Computed values

Crystal & Symmetry & Method & V/N [Å³ per atom] & experimental value \\
\hline
Ba3NBi & P63/mmc & GGA-PBE & 35.5 & - \\
tetragonal GeSi2N4 & I-42d, #122 & PET-MAD-S 1.6 (machine-learned potential) & 10.1 & - \\
cubic Pt2Al3Ga & Pn-3m, #224 & MACE-MPA-0 (machine-learned potential) & 17.5 & - \\
monoclinic SnGeSSe & Pm, #6 & DFT-LDA & 22.5 & - \\
monoclinic Hg2SSe & Cm, #8 & GGA-PBEsol & 27.2 & - \\
rhombohedral Cu3VSeS3 & R3m, #160 & DFT-LDA & 18.6 & - \\
monoclinic NaSb & P21/c, #14 & GGA-PBEsol & 29.0 & volume 29.80 Å³/atom (diffraction) \\
In3AlO6 & R3 & GGA-PBE & 12.0 & - \\